Calculated properties

chalcopyrite CuAlS₂ by PBEsol -> volumetric mass density 3.557 g/cm^3, mean nearest-neighbour distance 2.269 Å, lattice constant a 5.254 Å, length of lattice vector c 10.46 Å, Al-site bond length averaged over the 4 nearest neighbours 2.267 Å; vs expt.: density = 3.47 g/cm³ (chalcopyrite), a = 5.323 Å
CSiO4 [P63] by PBEsol -> volumetric mass density 2.482 g/cm^3, mean nearest-neighbour distance 1.414 Å, lattice constant a 4.502 Å, length of lattice vector c 7.934 Å, C-site bond length averaged over the 4 nearest neighbours 1.380 Å
Au₂I₃ [R-3c] by PBEsol -> volumetric mass density 8.568 g/cm^3, mean nearest-neighbour distance 2.891 Å, lattice constant a 7.219 Å, length of lattice vector c 19.96 Å, Au-site bond length averaged over the 6 nearest neighbours 2.912 Å
C5Si7 [P3m1] by PBE -> volumetric mass density 3.015 g/cm^3, mean nearest-neighbour distance 1.894 Å, lattice constant a 2.902 Å, length of lattice vector c 19.38 Å, C-site bond length averaged over the 4 nearest neighbours 1.795 Å
In₅Ga₂NAs₆ [R3m] by PBEsol -> volumetric mass density 5.653 g/cm^3, mean nearest-neighbour distance 2.464 Å, lattice constant a 4.109 Å, length of lattice vector c 70.94 Å, N-site bond length averaged over the 4 nearest neighbours 2.357 Å
TaTi₂NiSi₄ [Pm] by PBE -> volumetric mass density 6.453 g/cm^3, mean nearest-neighbour distance 2.416 Å, lattice constant a 4.948 Å, unit-cell parameter b 3.738 Å, length of lattice vector c 6.319 Å, β angle of the conventional unit cell 99.69 degrees
WSeO₆ [Pmm2] by PBEsol -> volumetric mass density 5.556 g/cm^3, mean nearest-neighbour distance 1.778 Å, lattice constant a 3.700 Å, unit-cell parameter b 7.324 Å, length of lattice vector c 3.957 Å, Se-site bond length averaged over the 5 nearest neighbours 1.823 Å
MnFe [Pm-3m] by PBE -> volumetric mass density 8.285 g/cm^3, mean nearest-neighbour distance 2.434 Å, lattice constant a 2.811 Å, Mn-site bond length averaged over the 8 nearest neighbours 2.434 Å
SnMoSe₂Te₂ [P-6m2] by rev-vdW-DF2 -> volumetric mass density 6.910 g/cm^3, mean nearest-neighbour distance 2.759 Å, lattice constant a 3.684 Å, length of lattice vector c 12.83 Å, Sn-site bond length averaged over the 6 nearest neighbours 2.759 Å
SrLaNi₂S₆ [Fm-3m] by PBEsol -> volumetric mass density 4.890 g/cm^3, mean nearest-neighbour distance 2.436 Å, lattice constant a 8.998 Å, Sr-site bond length averaged over the 12 nearest neighbours 3.181 Å
CaZn3O4 [Cm] by PBE -> volumetric mass density 4.565 g/cm^3, mean nearest-neighbour distance 2.025 Å, lattice constant a 12.32 Å, unit-cell parameter b 3.422 Å, length of lattice vector c 5.866 Å, β angle of the conventional unit cell 117.9 degrees
Ga4Sb3Bi [Pmm2] by PBEsol -> volumetric mass density 6.044 g/cm^3, mean nearest-neighbour distance 2.658 Å, lattice constant a 4.360 Å, unit-cell parameter b 8.722 Å, length of lattice vector c 6.164 Å, Ga-site bond length averaged over the 4 nearest neighbours 2.670 Å
CdSnTeSe [P-6m2] by rev-vdW-DF2 -> volumetric mass density 4.962 g/cm^3, mean nearest-neighbour distance 2.789 Å, lattice constant a 4.948 Å, length of lattice vector c 13.82 Å, Sn-site bond length averaged over the 4 nearest neighbours 2.918 Å
CdO [P6₃mc] by PBE -> volumetric mass density 6.302 g/cm^3, mean nearest-neighbour distance 2.222 Å, lattice constant a 3.641 Å, length of lattice vector c 17.69 Å, Cd-site bond length averaged over the 4 nearest neighbours 2.223 Å; vs expt.: CdO (rock-salt, Fm-3m): density = 8.15 g/cm³
Hf₃CN₂ [Cmmm] by r²SCAN -> volumetric mass density 13.40 g/cm^3, mean nearest-neighbour distance 2.272 Å, lattice constant a 4.567 Å, unit-cell parameter b 13.69 Å, length of lattice vector c 4.561 Å
GaInN2 [Cmmm] by PBEsol -> volumetric mass density 7.986 g/cm^3, mean nearest-neighbour distance 2.161 Å, lattice constant a 6.274 Å, unit-cell parameter b 12.55 Å, length of lattice vector c 4.491 Å, Ga-site bond length averaged over the 6 nearest neighbours 2.181 Å
Sn₂Hg₃Se₄Te [I4mm] by LDA -> volumetric mass density 8.699 g/cm^3, mean nearest-neighbour distance 2.830 Å, lattice constant a 4.095 Å, length of lattice vector c 29.20 Å, Hg-site bond length averaged over the 6 nearest neighbours 2.901 Å
Zn2VGe2 [Imm2] by PBEsol -> volumetric mass density 6.516 g/cm^3, mean nearest-neighbour distance 2.445 Å, lattice constant a 4.086 Å, unit-cell parameter b 5.681 Å, length of lattice vector c 7.179 Å, V-site bond length averaged over the 12 nearest neighbours 2.788 Å
Mg₂HfGeO₆ [R3] by PBE -> volumetric mass density 6.058 g/cm^3, mean nearest-neighbour distance 1.979 Å, lattice constant a 5.182 Å, length of lattice vector c 13.99 Å, Hf-site bond length averaged over the 6 nearest neighbours 2.099 Å
Pt₂MnSe₃ [P-3m1] by LDA -> volumetric mass density 10.20 g/cm^3, mean nearest-neighbour distance 2.487 Å, lattice constant a 7.504 Å, length of lattice vector c 4.554 Å, Mn-site bond length averaged over the 6 nearest neighbours 2.681 Å
Ca₂FeVO₆ [P4/mmm] by PBE -> volumetric mass density 4.306 g/cm^3, mean nearest-neighbour distance 2.026 Å, lattice constant a 3.798 Å, length of lattice vector c 7.563 Å, V-site bond length averaged over the 6 nearest neighbours 1.884 Å
chalcopyrite CuGaSe₂ [I-42d] by PBEsol -> volumetric mass density 5.616 g/cm^3, mean nearest-neighbour distance 2.397 Å, lattice constant a 5.575 Å, length of lattice vector c 11.08 Å, Se-site bond length averaged over the 4 nearest neighbours 2.409 Å; vs expt.: density = 5.57 g/cm³ (chalcopyrite, X-ray density, X-ray diffraction), a = 5.61 Å (298 K)
ordered SrZr₀.₅Ti₀.₅O₃ [Pmm2] by PBE -> volumetric mass density 4.999 g/cm^3, mean nearest-neighbour distance 2.094 Å, lattice constant a 4.060 Å, unit-cell parameter b 8.034 Å, length of lattice vector c 4.179 Å, Sr-site bond length averaged over the 4 nearest neighbours 2.686 Å
ordered PbTe₀.₇₅Se₀.₂₅ [P-43m] by LDA -> volumetric mass density 6.178 g/cm^3, mean nearest-neighbour distance 2.975 Å, lattice constant a 7.026 Å, Pb-site bond length averaged over the 4 nearest neighbours 3.044 Å